Simulation summary

| Formula | Symmetry | Theory | Volume [Å³/atom] | lab value |
|---|---|---|---|---|
| tetragonal Mg(O2)2 | I41/a, no. 88 | DFT (r2SCAN) | 18.9 | - |
| orthorhombic InVO4 | Cmcm, no. 63 | DFT (r2SCAN) | 13.6 | volume 13.53 Å³/atom (diffraction) |